Calculated properties

We ran LDA on FeCo2Ga (No. 225) (+0.75% [111] uniaxial strain) and found that its magnetic moment is 1.2 μ_B/atom. In the lab, unstrained FeCo2Ga (Fm-3m) shows a saturation moment per atom of 1.3 μB (low temperature compared to Tc, SQUID magnetometry).
When Co2B (I4/mcm) (+1.6% biaxial strain in the (001) plane) is calculated with AM05+SOC, the magnetic moment is 0.6 μ_B/atom. Measurements on unstrained Co2B (Al2Cu type, I4/mcm) find a saturation moment per atom of 0.507 μB (bulk magnetic measurements).
We ran LDA on 1T-VSe2 (P-3m1) (-0.8% biaxial strain in the (0001) plane) and found that its magnetic moment is 0.0 μ_B/atom.
When L10 MnPd (P4/mmm) (+1% uniaxial strain along [001]) is calculated with r2SCAN+SOC, the magnetic moment is 0.0 μ_B/atom.
When CoO (No. 160) is calculated with PBEsol+SOC, the magnetic moment is 0.0 μ_B/atom.
When ScCo2Pb (No. 225) is calculated with r2SCAN+SOC, the magnetic moment is 0.3 μ_B/atom.
When Mn2FePt9 (No. 164) is calculated with HSE06, the magnetic moment is 1.3 μ_B/atom.
We ran LDA on Ag2RuBr6 (No. 225) (keeping the K2RuBr6 lattice) and found that its magnetic moment is 0.2 μ_B/atom.
When ZrNb2ReS8 (No. 156) ((0001) in-plane biaxial strain of +0.8%) is calculated with LDA, the magnetic moment is 0.0 μ_B/atom.
When Nb3CoAl3Ga2 (No. 189) is calculated with LDA, the magnetic moment is 0.0 μ_B/atom.
We ran WC on TiAg2Au (I4/mmm) and found that its magnetic moment is 0.2 μ_B/atom.
When Heusler MnCo2Si (Fm-3m) (+1% biaxial strain in the (001) plane, other dimensions held) is calculated with LAK, the magnetic moment is 1.2 μ_B/atom. As measured, unstrained MnCo2Si (L2_1 full Heusler, Fm-3m) has a saturation moment per atom of 1.268 μB (4 K, neutron diffraction).